PBE predicts that alpha-aluminum orthophosphate ((0001) in-plane biaxial strain of +2%, no out-of-plane cell relaxation) has an avg. NN distance rNN of 1.585 angstrom, a shortest center-to-vertex distance in the P coordination polyhedron of 1.549 angstrom and a longest center-to-vertex distance in the P coordination polyhedron of 1.550 angstrom.
LDA gives 2H-gallium(III) arsenide (remark: without LO-TO splitting) a highest optical phonon frequency at Γ of 274 cm-1. In the lab, GaAs (P63mc) shows a highest zone-centre phonon of 267 cm⁻¹ (nanostructure, Raman scattering at room temperature).
PBE gives SiSeI2 (C2/m, no. 12) (remark: doubtful: it includes the strain energy of another functional's geometry) a formation energy from the elements of 0.0 eV per atom.
PBEsol gives CoCuAl3 (I4mm, no. 107) ((001) in-plane biaxial strain of +2%, no out-of-plane cell relaxation) a density of electronic states g(E) within roughly 0.2 eV on either side of the Fermi level of 0.395 states/eV per atom, a ΔE vs. the undeformed cell of 9.303 meV per atom and a mean in-plane stress σ∥ (positive = tensile) of 5.572 GPa.